When w-BAs (-0.5% equibiaxial strain in (10-10)) is calculated with GGA-PBEsol, the volume is 13.5 Å³/atom. When unstrained BAs (F-43m) is measured, the volume is 13.63 Å³/atom (diffraction).
When Mg3BN3 (#123) (external pressure of 8 GPa) is calculated with HSE, the theoretical band gap is 1.31 eV.
We ran PET-OMAD-S (machine-learned potential) on RbAlSi (P63/mmc) and found that its volume is 29.6 Å³/atom.
We ran HSE on Ti2AgAl3 (#65) (remark: without LO-TO splitting) and found that its highest zone-center phonon frequency is 339 cm-1.
When Ag2S3Mo3O16 (#5) is calculated with r²SCAN, the formation energy is -1.42 eV/atom.
We ran HSE on InGaB2N4 (#38) and found that its theoretical band gap is 3.21 eV.
We ran LDA (VWN) on Cd3Au2Zn (P4/mmm) and found that its theoretical band gap is 0.00 eV.
When Mo3Rh (#71) is calculated with HSE, the volume is 15.0 Å³/atom.
We ran SCAN on BeZn4Se5 (#82) (remark: doubtful: it includes the strain energy of another functional's geometry) and found that its formation energy is -0.80 eV/atom.
When InAlN2 (#166) (external pressure of 6 GPa) is calculated with r²SCAN, the volume is 10.2 Å³/atom.
When CdHg2ZnTe4 (#115) (-2% equibiaxial strain in (110)) is calculated with PBEsol+D3, the energy relative to the unstrained cell is 3.763 meV/atom and the mean in-plane stress, positive in tension is -0.943 GPa.
We ran LDA on NbW3CN3 (P3m1) and found that its volume is 10.2 Å³/atom.
We ran rVV10 on AsSeCl (#156) and found that its formation energy is -0.48 eV/atom.
When BaAu2Ga (#166) is calculated with r²SCAN, the theoretical band gap is 0.00 eV.
When Mg3InN3 (#123) is calculated with SevenNet-0 (machine-learned potential) (remark: without LO-TO splitting), the highest zone-center phonon frequency is 589 cm-1.
We ran MN15-L on BaAlZn2 (#225) (remark: doubtful) and found that its density of states within about 0.2 eV of the Fermi level is 0.355 states/eV per atom.
We ran GGA-PBEsol on FeCoSn2Si2 (C2) and found that its mean distance from Sn to its 15 nearest neighbours is 2.949 Å and its mean distance from Si to its 15 nearest neighbours is 2.937 Å.
We ran evGW0@r2SCAN on LiLa2CuO2S2 (#115) (-0.8% equibiaxial strain in (100)) and found that its theoretical band gap is 3.58 eV.
When NaGaSnO4 (#82) is calculated with r²SCAN, the volume is 15.9 Å³/atom.
We ran PET-OMat-S (machine-learned potential) on Ag2B2SSe3 (C2) and found that its volume is 18.6 Å³/atom.
We ran GGA-PBEsol on CsTlO2 (#166) (-2.25% biaxial strain in (0001), no Poisson relaxation) and found that its lowest optical phonon at the zone centre (negative if imaginary) is 55.42 cm⁻¹, its mean electronic relative permittivity is 5.548 and its long-wavelength refractive index (mean over directions) is 2.356.
When ScTa5 (Cmmm) is calculated with WC, the density of states within about 0.2 eV of the Fermi level is 1.483 states/eV per atom.
We ran GGA-PBEsol on Li2CdGeS3Se (Cm) and found that its volume is 21.5 Å³/atom.
When L12 Fe3Pt (-3% equibiaxial strain in (111)) is calculated with SCAN, the density of states within about 0.2 eV of the Fermi level is 0.747 states/eV per atom, the mean Fermi velocity is 3.743 10⁵ m/s, the spin polarisation near the Fermi level is -66.48 % and the largest spin moment on one atom is 2.983 μB. Measurements on unstrained Fe3Pt (Cu3Au type, Pm-3m) find an ordered moment of 2.7 μB (for Fe, 4.2 K, atomically ordered).
When B2 NiAl (strained +3% in shear between [110] and [001]) is calculated with GGA-PBEsol, the density of states within about 0.2 eV of the Fermi level is 0.411 states/eV per atom, the mean Fermi velocity is 7.063 10⁵ m/s, the energy relative to the unstrained cell is 4.464 meV/atom and the shear stress is 4.015 GPa.
We ran GGA-PBEsol on Hg2Zn3S2Te3 (R3m) and found that its shear modulus (Hill average) is 19.17 GPa, its Young's modulus (Hill average) is 51.26 GPa, its elastic constant C11 is 79.22 GPa, its elastic constant C12 is 37.73 GPa, its elastic constant C13 is 35.21 GPa and its elastic constant C33 is 97.95 GPa.
When Cs2NaIrCl6 (#225) (-0.8% uniaxial deformation along [110]) is calculated with r2SCAN+D3(BJ), the lowest optical phonon at the zone centre (negative if imaginary) is 55.01 cm⁻¹, the mean electronic relative permittivity is 3.136 and the long-wavelength refractive index (mean over directions) is 1.771.
We ran RS-DDH on Zn3MoO6 (#146) and found that its theoretical band gap is 3.40 eV.
When K2MgI4 (#139) is calculated with TASK, the mean electron effective mass is 0.68 m_e.
We ran LDA on Mn2BiS (#12) and found that its density of states within about 0.4 eV of the Fermi level is 0.609 states/eV per atom, its spin polarisation near the Fermi level is -36.98 % and its largest spin moment on one atom is 4.142 μB.
We ran r2SCAN+rVV10+SOC on Sc4AsSb2Bi (#10) (remark: doubtful: it includes the strain energy of another functional's geometry) and found that its formation energy is -1.16 eV/atom.
When YSc2InN4 (#25) (+2% equibiaxial strain in (010)) is calculated with GGA-PBEsol, the energy relative to the unstrained cell is 10.30 meV/atom and the mean in-plane stress, positive in tension is 6.500 GPa.